Al4CuCo2Ru [R-3m], neutral Al vacancy defect (v_Al) (next to 4 Co, 3 Cu and 1 Ru), relative to the pure elements, supercell of 32 atoms by DFT-HSE06 (remark: doubtful: it includes the strain energy of another functional's geometry) → formation energy 2.56 eV
silver gallium telluride(11-20) slab [R3m], t_film = 8.9 Å by rMS-RPBEl (remark: doubtful: it includes the strain energy of another functional's geometry) → γ_surf 0.03 J m-2
tetragonal strontium molybdate, substitutional Cu on the Mo site (Cu_Mo), site fraction 1/4 by SCAN+rVV10 → calculated largest energy gap near the Fermi level 2.010 eV, calculated highest occupied to lowest unoccupied eigenvalue gap 0.726 eV
Mg2TiIr5B2 [P4/mbm], Ta substituting for Ti, 1 in 4 by BEEF-vdW (remark: doubtful: it includes the strain energy of another functional's geometry) → energy of substitution 0.66 eV
PtNb2Si2 [C2/m], neutral O in an interstitial position (O_i), relative to the pure elements, supercell of 30 atoms by OFR2 (remark: doubtful: it includes the strain energy of another functional's geometry) → formation energy -1.77 eV
SrCa3Rh [R-3m] by DFT-r2SCAN → electronic density of states near the Fermi level (within about 0.4 eV) 0.724 states/eV per atom
Mg4IrRh3 [R-3m] by HSEsol → electronic density of states near the Fermi level (within about 0.4 eV) 0.372 states/eV per atom
Pt4Si [P4/nmm] by OFR2 (remark: doubtful: it includes the strain energy of another functional's geometry) → ΔEf -0.44 eV/atom
CsBrF6 [R-3m], Te substituting for Br, 1 in 4 by DFT (LDA) (remark: doubtful: it includes the strain energy of another functional's geometry) → energy of substitution -3.56 eV
Zr5Ge3N [P63/mcm], substitutional Hf on the Zr site (Hf_Zr) (8-fold site), x_Hf = 5% by DFT-r2SCAN → electronic density of states near the Fermi level (within about 0.4 eV) 0.426 states/eV per atom
SnFe8(001) slab [I4/mmm], t_film = 3.6 Å by PET-OMat-S (machine-learned potential) → γ_surf 1.94 J m-2
Pb2Pd(100) slab [I4/mcm], t_film = 13.8 Å by DFT-HSE06 → calculated E_gap 0.00 eV; vs measured: bulk Pb2Pd (I4/mcm): band gap 0 eV (a metal, no gap)